Calculated properties

compound, space group, system, expt., method, calculated band gap [eV]
Sc4InBiN2, P-6m2, -, -, r2SCAN+SOC, 0.0
SrPd2InSi, P4/nmm, "(100) surface plane, 8.7 Å film", -, rev-vdW-DF2, 0.0
Mg2CdS2Se, Cmc2_1, "(100) surface plane, 12.3 Å film", -, r²SCAN, 3.1
IrRh3, Pm-3m, "(111) surface plane, 4.4 Å film", -, HSE12s, 0.0
Li3Ba2TaN4, C2/c, -, -, HSE06, 3.4
tetragonal gadolinium orthoniobate, -, "(001) surface plane, 8.3 Å film", "bulk GdNbO4 (monoclinic fergusonite, C2/c): band gap 4.93 eV (powder, UV-vis diffuse reflectance)", HSE06, 5.3
In4SnTe5, I4/mmm, "(100) surface plane, 8.8 Å film", -, BEEF-vdW, 0.0
tetragonal yttrium orthoniobate, I4_1/a, "(001) surface plane, 8.2 Å film", "bulk YNbO4 (C2/c): band gap 4.1 eV (powder, absorption edge and luminescence excitation)", HSE12, 5.9
Ta2S3, P21/m, -, -, r²SCAN, 0.0
Co2AlGe2, P-3m1, -, -, PBEsol, 0.0
WAlN2, P3m1, -, -, HSE06, 0.0
Zn3Al5, R-3m, -, -, r2SCAN+D3(BJ), 0.0
iron monoboride (FeB), I4_1/amd, -, "FeB (Pnma): band gap 0 eV (a metal, no gap)", r²SCAN, 0.0
Zr4AuAs, P4/mcc, "(101) surface, 6.3 Å film", -, HSE06, 0.0
Y3GeTe2, C2/m, "(010) surface, 6.3 Å film", -, r²SCAN, 0.0
TmNi2P2, I4/mmm, -, -, HSE03, 0.0